Computed values

monoclinic GaCdCuS3 (Cm), S-site P (P_S) (next to 2 Cd, 1 Cu and 1 Ga), 1 of 18 replaced by vdW-DF3-opt1 → calculated largest eigenvalue gap in the neighborhood of the Fermi level 0.235 eV, calculated occupied-unoccupied gap 0.000 eV
cubic RhThSb (F-43m), Sb-site P (P_Sb), 1 of 8 replaced by HSE06 → calculated largest eigenvalue gap in the neighborhood of the Fermi level 1.122 eV, calculated occupied-unoccupied gap 1.122 eV
tetragonal Al2B3N5 (I-4m2), B-site In (In_B) (site 2 of 2), doped with 6.67% indium by HSE06 → calculated largest eigenvalue gap in the neighborhood of the Fermi level 3.803 eV, calculated occupied-unoccupied gap 3.803 eV
wurtzite indium phosphide, In-site Na (Na_In), 1 of 18 replaced by HSE06 (remark: doubtful: the k-mesh, or the interpolation on it, may be too coarse) → calculated largest eigenvalue gap in the neighborhood of the Fermi level 0.990 eV, total magnetic moment per cell 2 μB, largest atomic spin magnetic moment 0.180 μB [measured: InP (P63mc): band gap = 1.42 eV (nanostructure, 300 K, photoluminescence)]
triclinic In4Ca2O7N (P1), intermediate pair configuration by HSE06 (remark: doubtful) → calculated largest eigenvalue gap in the neighborhood of the Fermi level 0.924 eV
rhombohedral Al2GaInP4 (R3m), neutral Al vacancy defect (v_Al) (site 2 of 2), supercell of 32 atoms by PBEsol (remark: doubtful) → calculated largest eigenvalue gap in the neighborhood of the Fermi level 1.024 eV
monoclinic Al2ScB3N6 (Cm), N-site O (O_N) (site 3 of 6), doped with 16.7% oxygen by r2SCAN → calculated largest eigenvalue gap in the neighborhood of the Fermi level 0.695 eV, calculated occupied-unoccupied gap 0.247 eV
monoclinic Zn2HgCd3Se6 (Cm), neutral Se vacancy defect (v_Se) (next to 2 Cd, 1 Hg and 1 Zn), supercell of 36 atoms by HSE06 → calculated largest eigenvalue gap in the neighborhood of the Fermi level 1.855 eV, calculated occupied-unoccupied gap 1.855 eV
hexagonal gallium(III) sulfide (P6_1), Ga-site Ge (Ge_Ga) (site 2 of 2), 1 of 12 replaced by PBEsol (remark: doubtful) → calculated largest eigenvalue gap in the neighborhood of the Fermi level 0.730 eV [measured: undoped Ga2S3 (α): band gap = 3.42 eV (77 K, transmission and reflectivity)]
hexagonal Na3TeH (P6_3/mmc), Te-site I (I_Te), 1 of 6 replaced by PBEsol → calculated largest eigenvalue gap in the neighborhood of the Fermi level 2.315 eV, calculated occupied-unoccupied gap 0.000 eV
rhombohedral BiLaCa2O6 (R-3) by r2SCAN+rVV10 → calculated largest eigenvalue gap in the neighborhood of the Fermi level 2.938 eV, calculated occupied-unoccupied gap 2.938 eV
MgTiTa2O8 (C2), neutral Ta vacancy (6-fold site), 24-atom cell by DD-r2SCANH → calculated largest eigenvalue gap in the neighborhood of the Fermi level 2.002 eV, calculated occupied-unoccupied gap 0.608 eV, total magnetic moment per cell 5 μB, largest atomic spin magnetic moment 1.117 μB
Zr3S5Te, Sb substituting for S (site 1 of 2) in a sheet, 1 in 20 by TASK → calculated largest eigenvalue gap in the neighborhood of the Fermi level 0.989 eV, calculated occupied-unoccupied gap 0.000 eV
rhombohedral RhCsSe2 (R3m), neutral interstitial Cu (Cu_i), supercell of 28 atoms by HSE06 → calculated largest eigenvalue gap in the neighborhood of the Fermi level 1.283 eV, calculated occupied-unoccupied gap 0.303 eV, total magnetic moment per cell 1 μB, largest atomic spin magnetic moment 0.173 μB
triclinic SeS (selenium monosulfide) (P1), Se-site As (As_Se) (site 1 of 3), 1 of 12 replaced by rVV10 → calculated largest eigenvalue gap in the neighborhood of the Fermi level 0.852 eV, calculated occupied-unoccupied gap 0.000 eV
monoclinic Ge2Sb2SeTe4 (Cm) by HSE06 (remark: doubtful) → calculated largest eigenvalue gap in the neighborhood of the Fermi level 0.254 eV, calculated occupied-unoccupied gap 0.254 eV [measured: Ge2Sb2SeTe4 (alloy, R-3m): band gap = 0.59 eV (film, FTIR reflectance and ellipsometry)]